DFT results

chalcopyrite CdSnAs2 [I-42d]; PBEsol; temperature of fusion (T_fus) 611.9 K; vs measured: melting point = 880 K
cubic ZrHfCa2O6 [Fm-3m]; HSE06; calculated smallest direct gap 5.090 eV
tetragonal NdNaO2 [I4_1/amd]; PBE (remark: not the ground state; doubtful: the run may have ended in a false, metastable or unconverged electronic or spin state); volume 15.5 Å³ per atom
tetragonal NiPdSi2 [P4mm], at p = 3 GPa; PBEsol; D(E) averaged from about 0.2 eV below to about 0.2 eV above E_F 0.279 states/eV per atom; ⟨v_F⟩ 6.409 10⁵ m/s
orthorhombic Ti2LaNaO6 [Pmm2]; PBE (remark: doubtful); hole effective mass m_h* harmonically averaged over directions 1.416 m_0
orthorhombic WHfO5 [Pmm2]; PBE; average electron effective mass 0.66 m_0
orthorhombic SiGe [Pmma], +2.4% (100) biaxial strain; Tersoff (force field) (remark: without LO-TO splitting); highest phonon wavenumber at q = 0 (without LO–TO splitting) 496 cm^-1; vs measured: Si0.5Ge0.5 (diamond-type random alloy, Fd-3m): highest zone-centre phonon = 490 cm⁻¹ (film, 300 K, Raman scattering)
AgCuIn4 [I422], +3% uniaxial strain along [001]; r²SCAN; volume 21.1 Å³ per atom
hexagonal AlCN2 [P6_3/mmc], constrained to the InCN2 lattice; optB88-vdW (remark: doubtful); D(E) averaged from about 0.2 eV below to about 0.2 eV above E_F 0.246 states/eV per atom
B3 BeSe, +1.5% shear deformation between [110] and [001]; GFN1-xTB (tight binding); E_strained − E_unstrained 1.049 meV per atom; stress in shear 1.316 GPa
TiPtSi2 [Pm], +3% uniaxial strain along [100]; PBEsol; D(E) averaged from about 0.4 eV below to about 0.4 eV above E_F 0.630 states/eV per atom; E_strained − E_unstrained 5.518 meV per atom; applied uniaxial stress (σ > 0 for tension) 3.645 GPa
cubic TiCs2Cl6 [Fm-3m], at p = 6 GPa; TASK; calculated bandgap 2.81 eV; vs measured: TiCs2Cl6 (Fm-3m): optical gap = 2.54 eV (film, optical absorption onset)
Fe2Mo [P63/mmc]; PBE (remark: doubtful); formation enthalpy -0.01 eV per atom
Mo2ZrO8, two-dimensional structure; r²SCAN; CBM depth below vacuum 5.49 eV
SnHfS2Se2, two-dimensional structure, uniaxial strain of +2% in the sheet plane, transverse to the shortest primitive vector, no Poisson relaxation; PBEsol; calculated bandgap 0.00 eV
cubic Al4CdMgO8 [F-43m]; PBE; average electron effective mass 0.35 m_0
Al5P4Sb [I-4]; GFN1-xTB (tight binding); wavenumber of the lowest-lying optical phonon at the Brillouin zone centre (negative if imaginary) 91.39 cm^-1
orthorhombic TiPbO4 [Cmmm]; LDA; formation enthalpy -2.27 eV per atom
HfZr2NbO8 [C222]; SevenNet-0 (machine-learned potential); B_0 154 GPa
InS, two-dimensional structure, uniaxially strained in-plane by -0.8%, normal to a shortest lattice vector; PET-OMAD-S+D3(BJ) (machine-learned potential); E_strained − E_unstrained 0.351 meV per atom; uniaxial stress as force per unit width (positive for tension) -0.440 N/m
ZrWAlC [P-3m1], P3m1 order with 0% unlike pairs; r²SCAN; volume 15.2 Å³ per atom
BaSc2NbO6 [R32]; PBE; formation enthalpy -2.86 eV per atom
hexagonal Ir4GeSi [P-6m2]; MACE-MPA-0 (machine-learned potential); single-crystal elastic constant C11 351.8 GPa; single-crystal elastic constant C12 447.8 GPa; single-crystal elastic constant C13 235.7 GPa; single-crystal elastic constant C33 391.8 GPa; single-crystal elastic constant C44 54.32 GPa
hexagonal MnLiF3 [P6_322]; WC (remark: not the ground state); maximum site-projected spin moment 4.497 μ_B
trigonal Rh3Si2 [P-3m1]; PBEsol; volume 13.7 Å³ per atom
SnS2 [I-42d]; r²SCAN; wavenumber of the lowest-lying optical phonon at the Brillouin zone centre (negative if imaginary) 75.55 cm^-1
monoclinic SnSiO4 [P2_1/c]; PBEsol; volume 9.8 Å³ per atom
trigonal MoWSe2Te2 [P3m1], +2.25% shear deformation between [11-20] and [0001]; optB88-vdW (remark: doubtful: the differences between the cells may be largely numerical noise or rounding); average electron effective mass 0.61 m_0
trigonal MoW3Se5Te3 [P3m1]; LDA (remark: doubtful); hole effective mass m_h* harmonically averaged over directions 1.104 m_0
trigonal CdAs2O6 [P-31m]; PBE; single-crystal elastic constant C33 152.1 GPa; single-crystal elastic constant C44 35.99 GPa; Poisson's ratio (Voigt–Reuss–Hill average) 0.302; aggregate compressional wave velocity V_P 6.039 km/s; S-wave velocity of the polycrystalline material 3.214 km/s; Debye characteristic temperature from elastic data 471.6 K
CdGeP2 [P-4m2], at 2 GPa; PBE (remark: doubtful); D(E) averaged from about 0.2 eV below to about 0.2 eV above E_F 0.060 states/eV per atom
rhombohedral SnZrMn2O6 [R3]; PBE; cell length a 5.413 angstrom; c-axis length 14.46 angstrom; volumetric mass density 5.644 g/cm3; average distance from each atom to its closest neighbor 2.077 angstrom